PBEsol run on Sc5MnCu4 (P4/mmm), (110) surface, 6.7 Å film (remark: doubtful) finished: total magnetic moment per atom = 0.23 μB/atom
HSE06 run on CoNi3Pt2Ru (No. 44) (remark: doubtful: the cell isn't fully relaxed) finished: total magnetic moment per atom = 1.09 μB/atom
BEEF-vdW run on MnSbTe (No. 14), (001) facet, 11.8 Å film finished: total magnetic moment per atom = 0.58 μB/atom
WC+U run on KCrS2 (potassium chromium disulfide) (No. 164), (10-10) facet, 12.4 Å film finished: total magnetic moment per atom = 0.75 μB/atom
optPBE-vdW run on Co7Cu3 (No. 38) finished: total magnetic moment per atom = 1.09 μB/atom
PBEsol run on FePt3 (No. 194) finished: total magnetic moment per atom = 1.08 μB/atom [observed: FePt3 (disordered fcc, Fm-3m): saturation moment per atom 1 μB (disordered by cold working, low temperature)]
PBEsol run on BaDy2NiO5 (No. 71) finished: total magnetic moment per atom = 1.23 μB/atom
r2SCAN+rVV10 run on Cr2F8MnZn (No. 12), (100) facet, 3.4 Å film (remark: not the ground state) finished: total magnetic moment per atom = 0.92 μB/atom
r2SCAN run on L12 triiron aluminide finished: total magnetic moment per atom = 1.80 μB/atom [observed: Fe3Al (Fm-3m): saturation moment per atom 1.3 μB]
HSE06 run on CaMnFeSi2 (I-4m2), (100) surface, 7.7 Å film finished: total magnetic moment per atom = 1.16 μB/atom
PBEsol run on U2Pt2In (P4/mbm), (100) surface, 11.5 Å film (remark: not the ground state) finished: total magnetic moment per atom = 0.92 μB/atom
HSEsol run on MnPt3 (P63/mmc) finished: total magnetic moment per atom = 1.35 μB/atom [observed: MnPt3 (Pm-3m): net moment 1.01 μB/atom (give or take 0.08, on a bulk sample)]